First-principles data

goethite (iron oxyhydroxide) was studied in GW (G₀W₀@r2SCAN), where its computed band gap equals 2.82 eV.
K2PdCl4 [P4/mmm] was studied in HSE, where its computed band gap equals 3.09 eV. Experiment gives it an optical gap of 1.83 eV (single crystal, 8 K, optical absorption).
MnRh14Ir [P4/mmm] was studied in r²SCAN, where its computed band gap equals 0.00 eV.
ULiBr<sub>2</sub>Cl<sub>4</sub> [No. 5] was studied in HSE, where its computed band gap equals 2.94 eV.
K2Te4O9 [P21/c] was studied in HSE, where its computed band gap equals 4.19 eV.
Within HSE, Pd8Sb2S [C2/m] is found to have a computed band gap of 0.00 eV.
Within r²SCAN, CoLaSb<sub>3</sub> [No. 57] is found to have a computed band gap of 0.00 eV.
C<sub>16</sub>H<sub>14</sub>N<sub>6</sub>O [No. 2] was studied in r2SCAN+rVV10, where its computed band gap equals 3.96 eV.
PuLiRbBr<sub>5</sub> [No. 15] was studied in HSE, where its computed band gap equals 3.33 eV.
manganese(II) phosphate [No. 14] was studied in r2SCAN+U, where its computed band gap equals 3.62 eV.
AuAg<sub>6</sub>F<sub>12</sub> [No. 2] was studied in HSE, where its computed band gap equals 0.28 eV.
TlPuO<sub>6</sub>Se [No. 1] was studied in HSE, where its computed band gap equals 2.48 eV.
Within HSE, Ga<sub>2</sub>Ba<sub>3</sub>Se<sub>6</sub> [No. 15] is found to have a computed band gap of 2.93 eV.
Within HSE, Ce4U2O11 [C2] is found to have a computed band gap of 0.32 eV.
K3Fe(PO4)2 [P-3m1] was studied in HSE, where its computed band gap equals 3.21 eV.
Cs<sub>3</sub>As<sub>2</sub> [No. 15] was studied in HSE, where its computed band gap equals 0.25 eV.
Within r2SCAN+rVV10, YBa<sub>2</sub>TlS<sub>5</sub> [No. 36] is found to have a computed band gap of 1.11 eV.
Cu<sub>3</sub>CaO<sub>4</sub> [No. 223] was studied in r²SCAN, where its computed band gap equals 0.20 eV.
Nb<sub>2</sub>KCl<sub>11</sub> [No. 2] was studied in HSE, where its computed band gap equals 3.18 eV.
RbLa2Br7 [Cmmm] was studied in r2SCAN+rVV10, where its computed band gap equals 3.61 eV.
Within HSE, lanthanum diselenide [No. 28] is found to have a computed band gap of 0.53 eV. When LaSe2 (P21/c) is measured, the band gap is 1.06 eV (film, optical transmission).
Within HSE, C14H15N3O [P21] is found to have a computed band gap of 4.44 eV.
ThSe<sub>4</sub>Br<sub>6</sub> [No. 2] was studied in r2SCAN+rVV10, where its computed band gap equals 1.07 eV.
Within HSE, titanium(IV) sulfate [No. 146] is found to have a computed band gap of 3.93 eV.
Tc<sub>2</sub>Ra<sub>3</sub>O<sub>8</sub> [No. 166] was studied in HSE, where its computed band gap equals 2.74 eV.
C<sub>10</sub>H<sub>7</sub>Br<sub>5</sub>O [No. 2] was studied in HSE, where its computed band gap equals 4.18 eV.
Cu<sub>5</sub>F<sub>8</sub> [No. 12] was studied in r2SCAN+U, where its computed band gap equals 0.73 eV.
Within HSE, KP2HS6 [C2/c] is found to have a computed band gap of 3.24 eV.
C<sub>10</sub>H<sub>11</sub>Cl<sub>2</sub>N<sub>3</sub>Pd [No. 2] was studied in HSE, where its computed band gap equals 4.15 eV.
Within HSE, C<sub>5</sub>H<sub>8</sub>O<sub>3</sub> [No. 15] is found to have a computed band gap of 7.98 eV.
Within HSE, Sm<sub>5</sub>O<sub>10</sub>Se<sub>2</sub>Cl<sub>3</sub> [No. 12] (remark: 4f levels left out) is found to have a computed band gap of 5.32 eV.
AuRbI<sub>2</sub>Br<sub>2</sub> [No. 14] was studied in HSE, where its computed band gap equals 1.63 eV.